GGA-PBE gives the (001) surface of PdSn4 in Ccce (13.1 Å film) (remark: doubtful) a near-Fermi-level density of states (DOS, window half-width ≈ 0.2 eV) of 0.512 states/eV per atom. r2SCAN meta-GGA predicts that the (110) face of zinc-blende mercury(II) sulfide (d_slab = 16.6 Å) has a valence band maximum below the vacuum level of 5.74 eV. In the lab, HgS (phase not stated) shows an ionisation energy of 5.9 eV (photoelectric threshold). MACE-MPA-0 (machine-learned potential) gives a substitutional iron impurity at the aluminum site (FeAl) in titanium cadmium aluminum carbide Ti4CdAlC2 in P-6m2 (substituted fraction x = 1/4) a substitution energy of 1.79 eV. GGA-PBE predicts that a free-standing 2D crystal of ordered MoS0.5Se1.5 in P2/m (layer count 3) (remark: doubtful) has a valence band maximum below the vacuum level of 4.74 eV. GGA-PBEsol predicts that the (11-20) face of cobalt nickel silicide Co2NiSi6 in P-3m1 (d_slab = 7.5 Å) has a vacuum work function of 5.06 eV. GGA-PBEsol predicts that MgHfO3 (magnesium hafnate) in R3c has a volume of 11.4 A^3/atom. GGA-PBEsol gives the (001) face of monoclinic wolframite scandium orthoniobate (d_slab = 7.6 Å) a calculated smallest valence-to-conduction band gap at the same k-point of 2.781 eV. Experimentally, bulk ScNbO4 (monoclinic wolframite-type, P2/c) has a band gap of 4.8 eV (powder, UV-vis diffuse reflectance). GGA-PBEsol predicts that a free-standing 2D crystal of Tl2O (dithallium oxide) has a valence band maximum below the vacuum level of 4.86 eV. GGA-PBEsol predicts that Ta2O5 (tantalum(V) oxide) in Pmmn has a volume of 13.8 A^3/atom. As measured, Ta2O5 (Pmmm) has a volume of 12.73 Å³/atom (diffraction). r2SCAN meta-GGA gives the (10-10) face of stage-1 LiC6 (d_slab = 7.5 Å) a vacuum work function of 5.74 eV. r2SCAN+D3(BJ) gives the (11-20) face of ordered Ga0.5Al0.5N in P3m1 (d_slab = 9.5 Å) a valence band maximum below the vacuum level of 6.06 eV. MACE-MPA-0 (machine-learned potential) predicts that a substitutional ruthenium impurity at the niobium site (RuNb) in rhombohedral potassium metaniobate in R3m (substituted fraction x = 1/7) has a substitution energy of 6.63 eV. GGA-PBEsol predicts that the (100) face of ordered AlAs0.8Sb0.2 in I-4m2 (d_slab = 4.1 Å) has a nearest-neighbor distance averaged over all atoms of 2.425 Å, a separation of the film's two opposite outermost atomic planes of 3.256 Å and a shortest interatomic distance of 2.394 Å. MACE-MPA-0+D3(BJ) (machine-learned potential) predicts that the yttrium scandium aluminum nitride YScAl2N4 in I-4m2 (remark: doubtful: the cell and its end members may not have kept one structure) has an energy relative to the composition-weighted average of YSc3N4 and YAl3N4 in their I4/mmm forms of 4.350 meV per atom. GGA-PBE gives a substitutional phosphorus impurity at the carbon site (PC) (site 4 of 6) in SnSi5C6 in Cm (substituted fraction x = 1/12) a calculated width of the largest electronic gap close to E_F of 1.676 eV and a calculated energy gap between occupied and unoccupied states of 0.000 eV. GGA-PBE predicts that the Ru-Pt compound RuPt4 in I4/mmm has a volume of 15.2 A^3/atom. TPSS predicts that the (100) face of ordered InP0.6As0.4 in I-4m2 (d_slab = 4.3 Å) has an electron affinity (EA) of 3.50 eV. GGA-PBEsol predicts that a neutral vacant arsenic site (VAs) in WZ aluminium arsenide (36-site supercell, μ_As at the As-rich limit) has a defect formation enthalpy ΔH_f of 3.68 eV. vdW-DF-cx gives a neutral vacant tellurium site (VTe) in 1T-titanium(IV) telluride in P-3m1 (supercell of 27 atoms) a near-Fermi-level density of states (DOS, window half-width ≈ 0.4 eV) of 0.639 states/eV per atom. RPBE predicts that a (100) film of CoNi3Si4 (about 8 Å thick (on the ordered crystal's own axes)) has a near-Fermi-level density of states (DOS, window half-width ≈ 0.2 eV) of 0.488 states/eV per atom. DFT-LDA predicts that MnFeNi in P3m1 (remark: doubtful: it includes the strain energy of another functional's geometry) has a formation energy of -0.04 eV atom⁻¹. PET-OMat-S (machine-learned potential) predicts that the (11-20) surface of HfZrNi2Sn2 in R3m (4.2 Å film) has a specific surface energy of 1.63 J/m². HSE06@PBE predicts that CdZnS2 in P3m1 has a calculated electronic band gap of 2.35 eV. PBE+D3(BJ) gives a neutral gallium interstitial (Ga_i) in GaLiAsI in R3m (supercell of 28 atoms) a calculated width of the largest electronic gap close to E_F of 0.435 eV and a calculated energy gap between occupied and unoccupied states of 0.000 eV.